Computed values

When L10 FePt [P4/mmm] (transition: Curie) is calculated with r²SCAN linear response, Monte Carlo, the Curie temperature from linear response is 893 K. Measurements on FePt (P4/mmm) find a Curie temperature of 750 K.